DFT results

formula; space group; case; functional; remark; result; lab value
In4Cu4Se7S; #44; under uniaxial strain of -1.2% in the [010] direction; DFT (r2SCAN); -; "unit-cell edge length a 8.190 Å; b 8.105 Å; cell parameter along the c axis 11.59 Å; density ρ 5.607 g cm⁻³; avg. NN distance rNN 2.428 Å; distance from indium to the closest atom in its first coordination shell 2.533 Å"; -
Ni3Co; #187; (0001) plane strained biaxially by +0.5%; DFT-PBEsol; -; "average vF 2.413 10⁵ m/s; degree of spin polarisation around EF -77.23 %; largest local spin magnetic moment μ_spin 1.675 μB; energy relative to the unstrained structure 0.767 meV/atom; mean in-plane stress (negative in compression) 2.263 GPa"; unstrained Ni3Co (Fm-3m): ordered moment 1.9 μB (for Co, neutron diffraction)
BaB2O4; #161; under uniaxial strain of -2% in the [0001] direction; DFT (r2SCAN); -; εs 7.5; unstrained BaB2O4 (R3c): static permittivity 6.7 (single crystal, in the basal plane, low frequency)
BaP2O4H4; #68; under uniaxial strain of +1% in the [001] direction; BLYP+D3(BJ); doubtful: it relaxed to a cell whose proportions differ from the given one's by over 8%; volume 12.3 Å³/atom; unstrained BaP2O4H4 (Ccce): volume 13.64 Å³/atom (296 K, diffraction)
Mg2CdS2Te; Cmc21; -; DFT-PBEsol; -; conduction-band effective mass 0.19 m₀; -
Ta8Sb; #139; -; DFT (r2SCAN); -; volume 18.4 Å³/atom; -
FePd; #221; -; DFT (r2SCAN); not the ground state; magnetic moment 1.77 Bohr magnetons per atom; FePd (alloy, Fm-3m): saturation moment per atom 1.685 μB (magnetic induction)
HfTaWN3; P3m1; -; WC; -; formation energy from the elements -1.18 eV atom⁻¹; -
AlB2-type CrB2; P6/mmm; +1% biaxial strain in the (0001) plane; vdW-DF2; doubtful; volume 8.1 Å³/atom; unstrained CrB2 (P6/mmm): volume 7.82 Å³/atom (diffraction)
Mg4SiGeO8; #216; (001) plane strained biaxially by -0.75%; TPSS; -; theoretical VBM–CBM gap 4.25 eV; -
Cu5Ni; #65; P = 5 GPa; HISS; -; theoretical VBM–CBM gap 0.00 eV; -
ZnSnAsP; I212121; +1.2% uniaxial strain along [100]; hybrid DFT (HSE06); -; volume 24.1 Å³/atom; -
SnSi3; #115; -; DFT (r2SCAN); -; "density ρ 3.598 g cm⁻³; avg. NN distance rNN 2.457 Å; unit-cell edge length a 4.036 Å; cell parameter along the c axis 11.50 Å; average distance from the Sn site to its 4 nearest neighbors 2.558 Å"; -
GeSc2Te4; R-3m; -; r²SCAN+rVV10; -; "density of electronic states g(E) within roughly 0.2 eV on either side of the Fermi level 0.742 states/eV per atom; energy per atom referenced to the R3m structure 627.8 meV/atom"; -
Pd6MnTa; #123; -; PBEsol+SOC; -; magnetic moment 0.56 Bohr magnetons per atom; -
C6H12N2S4Sn; #15; -; DFT (LDA); doubtful: it relaxed to a cell whose proportions differ from the given one's by over 8%; hole eff. mass (directional harmonic avg.) 2.108 m₀; -